Simulation summary

[GGA-PBE] C14 Laves phase Fe₂Ti (P6₃/mmc): largest atomic magnetic moment = 1.68 μB, spontaneous magnetization = 0.79 T, abs((N_↑ − N_↓)/(N_↑ + N_↓)) at EF = 14 %, energy gain of the FM state over the most stable alternative spin configuration = 3 meV per magnetic atom; vs experiment: ordered moment = 1.4 μB (for Fe, the largest, on the 6h site, at 4 K)
[PBE+U] NbFeCa₂O₆ (R3): largest atomic magnetic moment = 3.86 μB, spontaneous magnetization = 0.00 T, energy gain of the FM state over the most stable alternative spin configuration = -18 meV per magnetic atom
[GGA-PBE] Ni₂BaF₆ (Fm-3m): largest atomic magnetic moment = 1.55 μB, spontaneous magnetization = 0.00 T, energy gain of the FM state over the most stable alternative spin configuration = -198 meV per magnetic atom
[r2SCAN+U] Fe₂P₂O₇ (C2/m): largest atomic magnetic moment = 3.48 μB, spontaneous magnetization = 0.00 T, energy gain of the FM state over the most stable alternative spin configuration = -2 meV per magnetic atom
[r2SCAN+U] MnLi₂F₄ (Imma): largest atomic magnetic moment = 4.21 μB, spontaneous magnetization = 0.00 T, energy gain of the FM state over the most stable alternative spin configuration = -1 meV per magnetic atom
[r²SCAN] OsPdCl₆ (R3): largest atomic magnetic moment = 1.10 μB, spontaneous magnetization = 0.00 T
[r2SCAN+U] tetragonal double perovskite OsNiSr₂O₆: largest atomic magnetic moment = 1.74 μB, spontaneous magnetization = 0.38 T, abs((N_↑ − N_↓)/(N_↑ + N_↓)) at EF = 100 %, energy gain of the FM state over the most stable alternative spin configuration = 23 meV per magnetic atom
[r²SCAN] Re₂Eu (P6₃/mmc): largest atomic magnetic moment = 6.62 μB, spontaneous magnetization = 1.39 T, abs((N_↑ − N_↓)/(N_↑ + N_↓)) at EF = 31 %, energy gain of the FM state over the most stable alternative spin configuration = 8 meV per magnetic atom